Calculated properties

According to DFT-LDA, SrZn₅ (P6/mmm) has a density of states within about 0.2 eV of the Fermi energy of 0.325 states/eV per atom. According to DFT (r2SCAN), Hg₂S (Pn-3m) (remark: doubtful) has a density of states within about 0.2 eV of the Fermi energy of 0.695 states/eV per atom. According to DFT (r2SCAN), Ir₃Cu (P-6m2) has a density of states within about 0.2 eV of the Fermi energy of 1.049 states/eV per atom, a mean magnitude of the group velocity on the Fermi surface of 4.176 10⁵ m/s, a Hill shear modulus of 130.0 GPa, a Young's modulus (Voigt–Reuss–Hill average) of 341.5 GPa, a C11 of 554.2 GPa and a C12 of 200.3 GPa. According to DFT (PBE), magnesium germanium arsenide (P3m1) has a density of states within about 0.2 eV of the Fermi energy of 0.255 states/eV per atom and a mean magnitude of the group velocity on the Fermi surface of 2.557 10⁵ m/s. According to DFT (PBEsol), HfTa₃C₄ (P4/mmm) (keeping the HfZr₃C₄ lattice) has a density of states within about 0.2 eV of the Fermi energy of 0.345 states/eV per atom. Measurements on unstrained V (Im-3m) find a plasma energy of 5.16 eV (Drude fit by eye to infrared optical constants). At the DFT (r2SCAN) level, bcc vanadium (under uniaxial strain of +1% in the [001] direction) shows a density of states within about 0.2 eV of the Fermi energy of 1.666 states/eV per atom, a mean magnitude of the group velocity on the Fermi surface of 4.120 10⁵ m/s, an orientationally averaged unscreened plasma frequency of 8.188 eV, an unscreened plasma energy in the basal plane of 8.218 eV, a c-axis Drude plasma frequency of 8.128 eV and a ρ × λ (directional average) of 3.519 10⁻¹⁶ Ω m². At the DFT (r2SCAN) level, LuNi₂Ge₂ (I4/mmm) shows a density of states within about 0.2 eV of the Fermi energy of 0.604 states/eV per atom. At the MS2 level, Heusler TiCu2In (Fm-3m) shows a density of states within about 0.2 eV of the Fermi energy of 0.460 states/eV per atom and a mean magnitude of the group velocity on the Fermi surface of 4.660 10⁵ m/s. Measurements on TaSi2 (P6222) find a shear modulus of 151 GPa (295 K, resonant ultrasound spectroscopy), a Young's modulus of 359 GPa (295 K, resonant ultrasound spectroscopy), a C11 of 375.3 GPa (resonant ultrasound spectroscopy), a C12 of 78.4 GPa (resonant ultrasound spectroscopy) and a C13 of 90.1 GPa (resonant ultrasound spectroscopy). At the DFT (PBEsol) level, C40 tantalum disilicide shows a density of states within about 0.2 eV of the Fermi energy of 0.366 states/eV per atom, a Hill shear modulus of 151.7 GPa, a Young's modulus (Voigt–Reuss–Hill average) of 362.4 GPa, a C11 of 383.7 GPa, a C12 of 82.80 GPa and a C13 of 92.67 GPa. According to DFT (PBEsol), TiTaC₂ (P4/mmm) has a density of states within about 0.2 eV of the Fermi energy of 0.293 states/eV per atom, a mean magnitude of the group velocity on the Fermi surface of 6.859 10⁵ m/s, an orientationally averaged unscreened plasma frequency of 6.334 eV, an unscreened plasma energy in the basal plane of 6.328 eV, a c-axis Drude plasma frequency of 6.346 eV and a ρ × λ (directional average) of 9.181 10⁻¹⁶ Ω m². According to vdW-DF-cx, TaVW2 (P4/mmm) (on the lattice of TaNbW2) has a density of states within about 0.2 eV of the Fermi energy of 0.851 states/eV per atom and a mean magnitude of the group velocity on the Fermi surface of 5.344 10⁵ m/s. According to WC, Zr3CN2 (I4/mmm) has a density of states within about 0.2 eV of the Fermi energy of 0.270 states/eV per atom. According to DFT-LDA, HfNbSi (P3m1) (keeping the HfMoSi lattice) has a density of states within about 0.2 eV of the Fermi energy of 0.563 states/eV per atom and a mean magnitude of the group velocity on the Fermi surface of 4.912 10⁵ m/s. According to DFT (PBE), CdO (Fm-3m) (remark: doubtful) has a density of states within about 0.2 eV of the Fermi energy of 0.041 states/eV per atom. At the LAK level, NbTaC₂ (R-3m) (keeping the ZrTaC₂ lattice) shows a density of states within about 0.2 eV of the Fermi energy of 0.345 states/eV per atom and a mean magnitude of the group velocity on the Fermi surface of 7.453 10⁵ m/s. According to rSCAN, BAlNP (Pmm2) has a density of states within about 0.2 eV of the Fermi energy of 0.160 states/eV per atom and a mean magnitude of the group velocity on the Fermi surface of 8.516 10⁵ m/s. As measured, Na (Im-3m) has a plasma energy of 5.7 eV (Drude fit to optical data), a plasma energy of 5.91 eV (from optical plasma edge, core polarisation neglected) and a plasma energy of 5.7 eV (by fitting optical data). At the RPBE level, hcp sodium shows a density of states within about 0.2 eV of the Fermi energy of 0.489 states/eV per atom, a mean magnitude of the group velocity on the Fermi surface of 10.32 10⁵ m/s, an orientationally averaged unscreened plasma frequency of 5.822 eV, an unscreened plasma energy in the basal plane of 5.823 eV, a c-axis Drude plasma frequency of 5.819 eV and a ρ × λ (directional average) of 14.66 10⁻¹⁶ Ω m². According to DFT (PBEsol), TaSiB₂ (R-3m) (keeping the TaSiC₂ lattice) has a density of states within about 0.2 eV of the Fermi energy of 0.481 states/eV per atom, a mean magnitude of the group velocity on the Fermi surface of 5.898 10⁵ m/s, an orientationally averaged unscreened plasma frequency of 7.216 eV, an unscreened plasma energy in the basal plane of 7.368 eV, a c-axis Drude plasma frequency of 6.902 eV and a ρ × λ (directional average) of 6.374 10⁻¹⁶ Ω m². According to DFT (PBEsol), TiMoC (I-4m2) has a density of states within about 0.2 eV of the Fermi energy of 0.582 states/eV per atom, a Hill shear modulus of 103.4 GPa, a Young's modulus (Voigt–Reuss–Hill average) of 266.7 GPa, a C11 of 471.6 GPa, a C12 of 115.5 GPa and a C13 of 127.2 GPa. According to PW91, MoRu2 (I4/mmm) has a density of states within about 0.2 eV of the Fermi energy of 1.287 states/eV per atom and a mean magnitude of the group velocity on the Fermi surface of 4.300 10⁵ m/s. Experimentally, ZrN (Fm-3m) has a plasma energy of 8.08 eV (film, Drude-Lorentz fit to a published dielectric function). According to optB88-vdW, cubic zirconium nitride (8 GPa) has a density of states within about 0.2 eV of the Fermi energy of 0.330 states/eV per atom, a mean magnitude of the group velocity on the Fermi surface of 10.25 10⁵ m/s, an orientationally averaged unscreened plasma frequency of 8.854 eV and a ρ × λ (directional average) of 6.588 10⁻¹⁶ Ω m². At the LDA (VWN) level, tin triphosphide (R-3m) shows a density of states within about 0.2 eV of the Fermi energy of 0.235 states/eV per atom. Measurements on NbVMo (alloy, Im-3m) find a shear modulus of 61.1 GPa (Hill average of constants from in-situ neutron diffraction) and a Young's modulus of 167.9 GPa (Hill average of constants from in-situ neutron diffraction). According to DFT (r2SCAN), NbVMo (I4mm) has a density of states within about 0.2 eV of the Fermi energy of 0.978 states/eV per atom, a mean magnitude of the group velocity on the Fermi surface of 4.399 10⁵ m/s, a Hill shear modulus of 23.44 GPa, a Young's modulus (Voigt–Reuss–Hill average) of 67.75 GPa, a C11 of 327.0 GPa and a C12 of 147.5 GPa. According to DFT-LDA, RhCuAg₂ (P4/mmm) has a density of states within about 0.2 eV of the Fermi energy of 0.883 states/eV per atom, a mean magnitude of the group velocity on the Fermi surface of 3.627 10⁵ m/s, a spin polarization around the Fermi energy of -16.74 % and a highest spin moment of any atom of 0.247 μ_B. According to optB86b-vdW, hexagonal close-packed osmium (biaxially strained by +1.6% in the (0001) plane) has a density of states within about 0.2 eV of the Fermi energy of 0.628 states/eV per atom, a mean magnitude of the group velocity on the Fermi surface of 7.604 10⁵ m/s, an orientationally averaged unscreened plasma frequency of 8.193 eV, an unscreened plasma energy in the basal plane of 7.620 eV, a c-axis Drude plasma frequency of 9.232 eV and a ρ × λ (directional average) of 5.684 10⁻¹⁶ Ω m². At the DFT (PBEsol) level, Zr₂TiN (P6₃/mmc) shows a density of states within about 0.2 eV of the Fermi energy of 0.900 states/eV per atom, a Hill shear modulus of 69.99 GPa, a Young's modulus (Voigt–Reuss–Hill average) of 180.1 GPa, a C11 of 256.8 GPa, a C12 of 112.7 GPa and a C13 of 69.71 GPa. At the PW91 level, delta-Al₃Ni₂ (P-3m1) shows a density of states within about 0.2 eV of the Fermi energy of 0.269 states/eV per atom. According to DFT (PBE), B2 VMn has a density of states within about 0.2 eV of the Fermi energy of 0.372 states/eV per atom and a mean magnitude of the group velocity on the Fermi surface of 4.900 10⁵ m/s. According to DFT (PBEsol), rock-salt HfC (Fm-3m) (+1% biaxial strain in the (001) plane) has a density of states within about 0.2 eV of the Fermi energy of 0.145 states/eV per atom, an orientationally averaged unscreened plasma frequency of 3.484 eV, an unscreened plasma energy in the basal plane of 3.502 eV, a c-axis Drude plasma frequency of 3.449 eV, a ρ × λ (directional average) of 28.12 10⁻¹⁶ Ω m² and an ab-plane ρ × λ of 27.87 10⁻¹⁶ Ω m². According to WC, titanium hydride (I4/mmm) (keeping the HfH₂ lattice) has a density of states within about 0.2 eV of the Fermi energy of 0.336 states/eV per atom and a mean magnitude of the group velocity on the Fermi surface of 2.688 10⁵ m/s. At the DFT-LDA level, Ti2AlC MAX phase (P63/mmc) (on the lattice of Ti2GaC) shows a density of states within about 0.2 eV of the Fermi energy of 0.325 states/eV per atom. According to PBE+D3(BJ), MgAlSi (P4/nmm) has a density of states within about 0.2 eV of the Fermi energy of 0.357 states/eV per atom.